DFT results

tetragonal TlSe | r2SCAN | mean atomic volume 29.4 A^3/atom [lab value: volume 28.02 Å³/atom (diffraction)]
cadmium thiogallate (CdGa2S4) | HSE06 | ΔEf -0.81 eV per atom